First-principles data

| Crystal | Symmetry | System | observed | Functional | Remark | Result |
|---|---|---|---|---|---|---|
| manganese monoselenide (MnSe) | Pmc21 | -1% uniaxial strain along [100] | - | PET-OMat-S+D3(BJ) (machine-learned potential) | doubtful | E(ε) − E(0) 0.291 meV per atom; uniaxial stress (+ tensile, − compressive) -0.388 GPa |
| rhombohedral moly disulfide | - | at 0.5 GPa | MoS2 (P63/mmc) at ambient pressure: highest zone-centre phonon = 470 cm⁻¹ (300 K, infrared reflectivity) | LDA | without LO-TO splitting | highest phonon wavenumber at q = 0 (without LO–TO splitting) 472 1/cm |
| Cd3InAlO6 | R3m | on the lattice of Zn3InAlO6 | - | revPBE | - | directional harmonic mean hole mass ⟨1/mh*⟩⁻¹ 1.242 m_e |
| HfWO5 | Pmn21 | - | - | PBE0@PBE | - | computed direct band gap 3.256 eV |
| InGaAl2P4 | Cm | - | - | PBEsol | - | relative energy taking the Pm atomic ordering with 62% unlike-species pairs as zero -0.166 meV per atom |
| orthorhombic perovskite barium metatitanate | - | - | BaTiO3 (perovskite, P4mm): band gap = 3.3 eV (approximate) | HSE06 | - | computed bandgap energy 3.85 eV |
| Pb2CGe | P3m1 | - | - | PW91 | - | computed bandgap energy 0.00 eV |
| Hf2MoS3Te3 | Cm | - | - | rev-vdW-DF2 | - | a-axis length 18.68 Å; lattice parameter b 3.582 Å; lattice parameter c 6.385 Å; D_calc 7.243 g/cm^3; mean NN distance 2.591 Å; lattice angle β of the conventional cell 90.35 ° |
| BeCo2O3 | Imm2 | -3% biaxial strain in the (001) plane, other dimensions held | - | PBE | - | net magnetic moment μ 0.00 μB/atom |
| Sn2Si3C4Ge | P3m1 | - | - | rev-vdW-DF2 | - | E_form 0.16 eV/atom |
| ScIn2GaN4 | P3m1 | -1.2% biaxial strain in the (0001) plane | - | CHGNet 0.3.0 (machine-learned potential) | - | E(ε) − E(0) 2.027 meV per atom; mean in-plane stress (negative in compression) -1.845 GPa |
| CaMg2Fe2O5 | Cm | - | - | r²SCAN | - | max. atomic spin moment ms 3.590 μB |
| PbSi2CGe2 | P3m1 | - | - | revPBE | - | V/N 21.5 Å³/atom |
| Bi2FeAlO6 | R3 | +0.75% biaxial strain in the (0001) plane | - | LDA | doubtful | directional harmonic mean hole mass ⟨1/mh*⟩⁻¹ 5.262 m_e |
| Ir2Si | P63/mmc | on the lattice of Ni2Si | - | WC | - | N(E) within ~0.2 eV of EF 0.350 states/eV per atom |
| In3B3P5As | P3m1 | - | - | PET-OMAD-S (machine-learned potential) | without LO-TO splitting | highest phonon wavenumber at q = 0 (without LO–TO splitting) 701 1/cm |
| LiAgCl2 | P4/mmm | - | - | PET-MAD-S 1.6 (machine-learned potential) | - | bulk modulus 42 GPa |
| Sr2PbTiO6 | P4mm | - | - | SevenNet-l3i5 (machine-learned potential) | - | elastic-constant Debye temperature TD 302.2 K |
| InSbTe3 | Immm | at 4 GPa | - | PBE | doubtful | N(E) within ~0.2 eV of EF 0.360 states/eV per atom |
| WMoAl10 | P312 | - | - | PBEsol | - | a-axis length 4.878 Å; lattice parameter c 8.830 Å; D_calc 5.016 g/cm^3; mean NN distance 2.737 Å; shortest bond length from Mo to its first coordination sphere 2.733 Å; longest Mo bond length in the first coordination shell 2.816 Å |
| P-aurous bromide | - | -1.2% biaxial strain in the (001) plane | - | HSE06 | - | computed direct band gap 2.149 eV |
| Sb2Te2ClI | P3m1 | - | - | optB88-vdW | - | V/N 34.8 Å³/atom |
| HfVO4 | P21/c | - | - | PET-OMat-S (machine-learned potential) | - | Voigt–Reuss–Hill shear modulus 99.89 GPa; Hill Young's modulus EH 258.8 GPa; Voigt-Reuss-Hill Poisson ratio ν_VRH 0.295; longitudinal sound speed in the polycrystalline material 6.980 km s⁻¹; shear sound speed (polycrystalline) 3.760 km s⁻¹; elastic-constant Debye temperature TD 553.8 K |
| In2HfZrSi2 | P-3m1 | on the lattice of Mg2HfZrSi2 | - | PBE | - | computed bandgap energy 0.00 eV |
| hexagonal molybdenum monophosphide | - | - | highest zone-centre phonon = 409 cm⁻¹ (single crystal, Raman at room temperature) | PET-MAD-S 1.6 (machine-learned potential) | without LO-TO splitting | highest phonon wavenumber at q = 0 (without LO–TO splitting) 369 1/cm |
| Zr3Al | Pm-3n | on the lattice of Nb3Al | unstrained Zr3Al (L1_2, Pm-3m): Young's modulus = 135 GPa | PET-OMAD-S (machine-learned potential) | - | Voigt–Reuss–Hill shear modulus 62.47 GPa; Hill Young's modulus EH 168.4 GPa; elastic constant C11 324.9 GPa; elastic constant C12 115.2 GPa; elastic constant C44 43.55 GPa; Voigt-Reuss-Hill Poisson ratio ν_VRH 0.348 |
| zinc silicon nitride (ZnSiN2) | R3m | - | - | PBEsol | - | min. optical phonon freq. at Γ (imag. as negative) 163.8 1/cm |
| beta-gallium monosulfide | P63/mmc | - | smallest direct gap = 2.79 eV (powder, diffuse reflectance) | r²SCAN | - | computed direct band gap 2.185 eV |
| CoNiSi4 | P4/mmm | +0.5% biaxial strain in the (001) plane | - | PBE | - | a-axis length 3.840 Å; lattice parameter c 5.343 Å; D_calc 4.847 g/cm^3; mean NN distance 2.331 Å; shortest bond length from Co to its first coordination sphere 2.328 Å; longest Co bond length in the first coordination shell 2.328 Å |
| AuScCl4 | C2/m | at 3 GPa | - | PET-MAD-S 1.6+D3(BJ) (machine-learned potential) | without LO-TO splitting | highest phonon wavenumber at q = 0 (without LO–TO splitting) 336 1/cm |
| rock-salt titanium(III) nitride | Fm-3m | +0.75% biaxial strain in the (001) plane | - | LDA | - | min. optical phonon freq. at Γ (imag. as negative) 531.5 1/cm |
| orthorhombic nickel monogermanide | - | - | a = 5.4, b = 3.45, c = 5.85 Å (powder, X-ray diffraction, on the paper's own axes) | PBE | - | a-axis length 5.398 Å; lattice parameter b 3.482 Å; lattice parameter c 5.845 Å; D_calc 7.938 g/cm^3; mean NN distance 2.355 Å; shortest bond length from Ni to its first coordination sphere 2.355 Å |